First-principles data

Al₂ZnO₄ spinel, at the r²SCAN equilibrium geometry; G₀W₀@r2SCAN; calculated energy gap 7.2 eV
LaPdBi (F-43m); vdW-DF2; E_f -1.0 eV per atom
defect chalcopyrite In₂CdTe₄ (I4̄), at the r2SCAN+rVV10 geometry; CAM-B3LYP; calculated energy gap 3.9 eV [experiment: band gap 1.26 eV]
scheelite-type MoPbO₄; revPBE (remark: the highest polar mode's); long-wavelength transverse optical (TO) phonon frequency 737 cm-1
C15 HfZn2 (Fd-3m); r2SCAN; binding energy per atom relative to free atoms 3.41 eV per atom
H4B2O4 (P21/c); vdW-DF2; V/N 9 Å³/atom [experiment: volume 8.98 Å³/atom (273 K, diffraction)]
CrF₂ (P2₁/c); BEEF-vdW; E_f -2.5 eV per atom [experiment: formation enthalpy -181 kcal/mol (single crystal, 298 K)]
Tl₂Te₃ (Cc), at the r2SCAN+rVV10 geometry; HSE06; calculated energy gap 0.7 eV [experiment: Tl2Te3 (C2/c): band gap 0.68 eV]
HfRh3 (Pm-3m); HSE06+D3; lattice parameter a 3.854 Å [experiment: a = 3.912 Å (experimental value quoted from earlier work)]
MnP-type PdGe (Pnma); HSE06; lattice parameter a 5.770 Å; lattice parameter b 3.559 Å; lattice parameter c 6.232 Å [experiment: a = 5.8, b = 3.5 Å (powder, X-ray diffraction, on the paper's own axes)]
Pb₅S₂I₆ (C2/m), at the r2SCAN+rVV10 geometry; PBE0; calculated energy gap 3.1 eV [experiment: optical gap 2.0 eV (approximate value, reflection spectra)]
β-FeB; revPBE; bulk modulus 273 GPa [experiment: bulk modulus 248 GPa (powder, X-ray diffraction in a diamond anvil cell to 24 GPa)]
CdCl2-type NiCl₂; optB88-vdW; calculated energy gap 1.2 eV [experiment: band gap 4.7 eV]
C14 Cr₂Ti (P6₃/mmc); HSEsol; V/N 13 Å³/atom [experiment: volume 14.05 Å³/atom (diffraction)]
L12 FePt3 (Pm-3m); HSE06; magnetic moment 1.3 Bohr magnetons per atom [experiment: FePt3 (disordered, Fm-3m): saturation moment per atom 1 μB (disordered by plastic deformation, 24.9 at.% Fe)]
NaSb (P21/c); r2SCAN-L; E_f -0.4 eV per atom [experiment: formation enthalpy -62.75 kJ/mol, or -0.3252 eV/atom (298.15 K, National Bureau of Standards selected value)]
Lu₅Ge₃ (P6₃/mcm); PBEsol; V/N 22 Å³/atom
tetragonal CsO₂ (I4/mmm); PBE0; calculated energy gap 3.1 eV
MoBi₂O₆ (P2₁/c); r2SCAN; binding energy per atom relative to free atoms 4.76 eV per atom
spinel Cr₂ZnSe₄; B3LYP; calculated energy gap 1.6 eV [experiment: optical gap 1.28 eV (at room temperature, by optical measurement, on a single crystal)]
CrC₆O₆ (Pnma); SCAN; E_f -0.8 eV per atom
cubic MnTlCl₃; BLYP; spin contribution to the Mn magnetic moment 4.30 μ_B [experiment: MnTlCl3 (phase not stated): ordered moment 4.7 μB (for Mn, 77 K)]
D03 Fe₃Si; r2SCAN; binding energy per atom relative to free atoms 4.87 eV per atom
hcp Re (P6₃/mmc); r2SCAN; lattice parameter a 2.757 Å; lattice parameter c 4.461 Å [experiment: a = 2.76, c = 4.458 Å (293 K)]
Lu (P6₃/mmc); LDA; longitudinal sound velocity 3.08 km s⁻¹; transverse speed of sound 1.84 km s⁻¹; T_Debye 205 K [experiment: longitudinal speed of sound 2.765 km/s (293 K), transverse speed of sound 1.574 km/s (293 K), Debye temperature 183.2 K (0 K, calorimetric)]
cubic diamond (C); revPBE+D3; bulk modulus 441 GPa [experiment: bulk modulus 442 GPa (cubic, 298 K)]
Ti2Ga (P63/mmc); vdW-DF2; E_f -0.3 eV per atom [experiment: formation enthalpy -117 kJ/mol, or -0.4042 eV/atom (powder, 298 K, direct synthesis calorimetry)]
Fe₄Bi₂O₉ (Pbam); LAK; spin contribution to the Fe magnetic moment 3.91 μ_B; spin contribution to the O magnetic moment 0.21 μ_B [experiment: ordered moment 3.52 μB (single crystal, for Fe, 15 K, single-crystal neutron diffraction)]
NiLuSi₃ (Cmmm); HSEsol; E_f -0.8 eV per atom
BiAgP₂S₆ (P1̄), at the r2SCAN+rVV10 geometry; r2SCAN0; calculated energy gap 2.8 eV [experiment: band gap 1.7 eV (powder, 295 K, diffuse reflectance)]
orthorhombic BeSiN₂; rev-vdW-DF2; bulk modulus 224 GPa
B2 IrAl (Pm-3m); r2SCANh; E_f -1.2 eV per atom [experiment: formation enthalpy -185.5 kJ/mol, or -0.9613 eV/atom (powder, direct synthesis calorimetry)]